Simulation summary

LaH3 [Fm-3m], +1% uniaxial strain along [110]
functional: revPBE
lowest optical-branch frequency at the BZ center (negative for an imaginary mode): 248.4 cm^-1

WP2 [Cmc21], -2.4% uniaxial strain along [100]
functional: DFT (LDA)
atomic volume: 14.1 Å³ per atom
measured: unstrained WP2 (Cmc21): volume = 14.64 Å³/atom (diffraction)

AlN3ScY [Imm2]
functional: DFT-PBEsol
remark: doubtful
effective mass of electrons: 0.28 mₑ

Cr2HfN3 [I4/mmm]
functional: PET-OMat-S (machine-learned potential)
atomic volume: 10.0 Å³ per atom

N2PbZr [P3m1], pressure: 3 GPa
functional: PET-OMAD-S+D3(BJ) (machine-learned potential)
atomic volume: 17.6 Å³ per atom

BrNZr, atomically thin sheet
functional: RPBE
calculated band-gap energy: 1.65 eV

TiTaCo3Al3 [Pmm2], at 6 GPa
functional: DFT-PBEsol
atomic volume: 12.8 Å³ per atom

Mo3Os [Pm-3n], on the lattice of Nb3Os
functional: DFT-PBE
calculated band-gap energy: 0.00 eV
measured: unstrained Mo3Os (A15, Pm-3n): band gap = 0 eV (a metal, no gap)